{"formula": "Cu6AlGe", "sg": "P4/mmm", "xc": "DFT (PBEsol)", "atomic volume [Å³/atom]": 12.1}
{"formula": "1T-TaSe2", "observed": "TaSe2 (P63/mmc): volume = 21.75 Å³/atom (diffraction)", "xc": "rVV10", "atomic volume [Å³/atom]": 23.0}
{"formula": "Ce2Br5", "sg": "P2_1/m", "xc": "PET-OMat-S (machine-learned potential)", "remark": "doubtful: it relaxed to a cell whose proportions differ from the given one's by over 8%", "atomic volume [Å³/atom]": 37.0}
{"formula": "Zr2Ru3NiSi3", "sg": "Amm2", "xc": "r2SCAN meta-GGA", "atomic volume [Å³/atom]": 14.8}
{"formula": "CaLaCuTe3", "sg": "P2_1/m", "xc": "MACE-MPA-0 (machine-learned potential)", "atomic volume [Å³/atom]": 32.0}
{"formula": "BeZn4S3Te2", "sg": "R3m", "xc": "DFT (PBEsol)", "atomic volume [Å³/atom]": 21.5}
{"formula": "TiCr5Si2", "sg": "P-4m2", "xc": "MACE-MPA-0 (machine-learned potential)", "atomic volume [Å³/atom]": 12.0}
{"formula": "CaLa2ThN4", "sg": "I4/mmm", "xc": "PET-OMat-S (machine-learned potential)", "atomic volume [Å³/atom]": 17.8}
{"formula": "RhAgCu5Ta", "sg": "P4/mmm", "xc": "DFT (PBEsol)", "remark": "doubtful: the cells may differ in a second way, such as a distortion that only some of them made, so their differences needn't come from the stated change", "atomic volume [Å³/atom]": 13.2}
{"formula": "Nb2CrCo", "sg": "P4/mmm", "xc": "r2SCAN meta-GGA", "remark": "doubtful: a missing or small moment may come from starting with too little spin, or none", "atomic volume [Å³/atom]": 14.3}
{"formula": "Ag5Pd3Al", "sg": "Imm2", "xc": "MACE-MPA-0 (machine-learned potential)", "atomic volume [Å³/atom]": 16.6}
{"formula": "Hf2TiSi2", "sg": "C2/m", "xc": "DFT (PBEsol)", "atomic volume [Å³/atom]": 17.0}
{"formula": "NaMgCuF6", "sg": "P312", "xc": "HSE06 hybrid DFT", "atomic volume [Å³/atom]": 12.6}
{"formula": "BaSnO3", "sg": "R-3", "observed": "BaSnO3 (Pm-3m): volume = 13.87 Å³/atom (diffraction)", "xc": "rigid-ion Morse (force field)", "atomic volume [Å³/atom]": 16.2}
{"formula": "CsBrF", "sg": "I4/mmm", "xc": "PET-MAD-S 1.6 (machine-learned potential)", "atomic volume [Å³/atom]": 31.0}
{"formula": "HfZr3W4Ag4", "sg": "I4mm", "xc": "r2SCAN meta-GGA", "atomic volume [Å³/atom]": 18.2}
{"formula": "Fe2AlSi", "sg": "P4/mmm", "xc": "r2SCAN meta-GGA", "atomic volume [Å³/atom]": 10.8}
{"formula": "TiFeAl2", "sg": "F-43m", "xc": "HSE06 hybrid DFT", "atomic volume [Å³/atom]": 13.1}
{"formula": "K2CaSn2S4", "sg": "C2/m", "xc": "r2SCAN+rVV10", "atomic volume [Å³/atom]": 29.7}
{"formula": "CaCuAsF", "sg": "P4/nmm", "xc": "HSE06 hybrid DFT", "atomic volume [Å³/atom]": 16.6}
{"formula": "Lu4PdPt3Si4", "sg": "C2", "xc": "PET-MAD-S 1.6 (machine-learned potential)", "atomic volume [Å³/atom]": 18.9}
{"formula": "RuRh", "sg": "P-3m1", "xc": "r2SCAN meta-GGA", "atomic volume [Å³/atom]": 13.6}
{"formula": "Hf2CBi", "sg": "P63/mmc", "xc": "SevenNet-0 (machine-learned potential)", "atomic volume [Å³/atom]": 18.3}
{"formula": "Pd2Cu5", "sg": "C2/m", "xc": "PET-OMat-S (machine-learned potential)", "atomic volume [Å³/atom]": 12.9}
{"formula": "BaSr3Sb2O", "sg": "I4mm", "xc": "DFT (PBEsol)", "atomic volume [Å³/atom]": 30.9}
{"formula": "Ga3Al3Sb2PAs3", "sg": "Cm", "xc": "r2SCAN meta-GGA", "atomic volume [Å³/atom]": 24.3}
{"formula": "BaMgAuGa2", "sg": "Imm2", "xc": "PET-OMAD-S (machine-learned potential)", "atomic volume [Å³/atom]": 23.0}
{"formula": "Ba2SiS5", "sg": "Cm", "xc": "r2SCAN meta-GGA", "atomic volume [Å³/atom]": 27.1}
{"formula": "K2In2IBr5", "sg": "P1", "xc": "r2SCAN+D3(BJ)", "atomic volume [Å³/atom]": 36.6}
{"formula": "Ra2MgF6", "sg": "I4/mmm", "xc": "PET-MAD-S 1.6 (machine-learned potential)", "atomic volume [Å³/atom]": 16.6}
{"formula": "Zn3S2Se", "sg": "P31m", "xc": "SevenNet-0 (machine-learned potential)", "atomic volume [Å³/atom]": 21.3}
{"formula": "K2PdHg2Cl8", "sg": "C2/m", "xc": "DFT (PBEsol)", "atomic volume [Å³/atom]": 26.0}